Simulation summary

scandium niobate [Cmmm, orthorhombic] (under uniaxial strain of -1.6% in the [100] direction) was studied in GW (G0W0@r2SCAN), where its calculated VBM–CBM gap equals 3.71 eV. When ScNbO4 (P2/c) is measured, the optical gap is 4.8 eV (from a fit with excitons, not a Tauc plot, at room temperature, by diffuse reflectance, on a powder).

Within MACE-MPA-0 (machine-learned potential), BiSn3InCu3 [Pmm2, orthorhombic] (at p = 4.5 GPa) is found to have an average volume per atom of 21.4 Å³/atom.